Computed values

We ran r2SCAN meta-GGA on NaNbSe2 (P63/mmc) and found that its density is 5.56 g/cm³, its energy above competing phases is -31 meV/atom and its cohesive energy is 4.34 eV/atom.
We ran r2SCAN meta-GGA on LuZr3S6 (C2/m) and found that its formation energy is -1.95 eV/atom.
We ran DFT (PBE) on LiSnSb (F-43m) and found that its volume is 24.6 Å³/atom.
We ran r2SCAN meta-GGA on Ba2CuHg (Fm-3m) and found that its net magnetic moment is 0.00 μB/atom.
In experiments on Na2C2 (I41/acd), the density is 1.58 g/cm³ (288 K). When Na2C2 (I41/acd) is calculated with r2SCAN meta-GGA, the density is 1.64 g/cm³, the energy above competing phases is 115 meV/atom and the cohesive energy is 4.23 eV/atom.
When CaMnZnP2 (P3m1) is calculated with r2SCAN meta-GGA, the density-of-states mass of the electrons is 1.71 mₑ, the electron mass in the lightest direction is 0.61 mₑ, the electron mass in the heaviest direction is 2.24 mₑ, the electrons' distance to the next band at their edge is 0.26 eV, the density-of-states mass of the holes is 0.68 mₑ and the hole mass in the lightest direction is 0.37 mₑ.
We ran r2SCAN meta-GGA on Dy3GaS6 (Cmc21) and found that its formation energy is -2.02 eV/atom.
We ran r2SCAN meta-GGA on ZrTiGe (P4/nmm) and found that its net magnetic moment is 0.00 μB/atom.
We ran r²SCAN, of the electrons alone, at long wavelengths on Pb5Bi2O4F8 (Imm2) and found that its birefringence is 0.103 and its refractive index is 2.097.
Experiment gives LiYO2 (P21/c) a volume of 12.87 Å³/atom (diffraction). When tetragonal LiYO2 (I41/amd) is calculated with r²SCAN+rVV10, the volume is 12.6 Å³/atom.
When Na11Te4F3 (Imm2) is calculated with r2SCAN meta-GGA, the formation energy is -1.63 eV/atom.
When Rb2Al2O(BO3)2 (P-31c) is calculated with r2SCAN meta-GGA, the net magnetic moment is 0.00 μB/atom.
We ran r2SCAN meta-GGA on TlMoO3 (Pm-3m) and found that its formation energy is -1.67 eV/atom.
We ran r2SCAN meta-GGA on Sr2NiZrO6 (R-3) and found that its electronic permittivity is 7.08, its lowest optical vibration is 27 cm⁻¹, its highest vibration at Γ, with the longitudinal shift is 799 cm⁻¹, its largest principal refractive index is 2.66 and its largest principal Born charge of Zr is 7.56 e.
We ran r2SCAN meta-GGA on scheelite SmVO4 (temperature: 300) and found that its lattice thermal conductivity along c at 300 K by the Boltzmann equation in r2SCAN is 5.86 W/(m K).
As measured, ZrH2 (I4/mmm) has a volume of 9.09 Å³/atom (diffraction). We ran r2SCAN meta-GGA on epsilon-ZrH2 (I4/mmm) and found that its volume is 9.2 Å³/atom.
When Zn2TaN3 (Cmc21) (start: r²SCAN) is calculated with G0W0 from r²SCAN, the least direct gap by G0W0 from r2SCAN is 3.73 eV and the excess of the least direct gap over the band gap by G0W0 from r2SCAN is 0.08 eV.
We ran phonons alone in PBEsol, at 300 K on PtAu (P63/mmc) and found that its mean free path of electrons at 300 K is 16.8 nm.
When K2AgAs3Se6 (P21/c) is calculated with r²SCAN+rVV10, the net magnetic moment is 0.00 μB/atom.
We ran r2SCAN meta-GGA on Gd2Co3B6 (Cmmm) and found that its bulk modulus is 195 GPa.
When SrPt2B2C (I4/mmm) is calculated with DFT (PBEsol), the logarithmic mean energy of the phonons that couple is 26.6 meV and the product of λ and the phonons' mean square energy is 471 meV².
When LaAl3P4 (Ama2) is calculated with HSE06 hybrid DFT, the calculated least direct gap is 0.93 eV.
Measurements on SnS (Pnma) find a volume of 24.54 Å³/atom (diffraction). When SnS (Cmc21) is calculated with r²SCAN+rVV10, the volume is 24.9 Å³/atom.
We ran r²SCAN+rVV10 on Pa5SnSb3 (P63/mcm) and found that its volume is 25.5 Å³/atom.
We ran r²SCAN, from the optical spectrum on Na2CaRhSi (P4/nmm) and found that its plasma energy of the free electrons is 3.50 eV.
When Ca4Ga3Te (Cmcm) is calculated with DFT (PBE), the density is 3.64 g/cm³, the energy above competing phases is 30 meV/atom, the cohesive energy is 2.98 eV/atom and the states at Fermi level is 0.50 per eV per atom.
As measured, TlReO4 (phase not stated) has a density of 6.89 g/cm³. We ran HSE06+D3 on scheelite-type TlReO4 and found that its calculated least direct gap is 4.59 eV and its density is 6.58 g/cm³.
We ran HSE06+D3 on La2Bi3Te3I9 (P31m) and found that its calculated band gap is 1.97 eV.
When RhGaGe (F-43m) is calculated with DFT (PBEsol), the volume is 16.7 Å³/atom.
We ran r2SCAN meta-GGA on Li9B18P (Amm2) and found that its formation energy is -0.30 eV/atom.
When NaAlGe (P4/nmm) is calculated with anisotropic Eliashberg theory in PBEsol, the superconducting temperature by anisotropic Eliashberg theory is 0.3 K.
We ran r2SCAN meta-GGA on RbFeZnAs2 (I-4m2) and found that its density is 4.97 g/cm³, its energy above competing phases is -27 meV/atom and its cohesive energy is 2.96 eV/atom.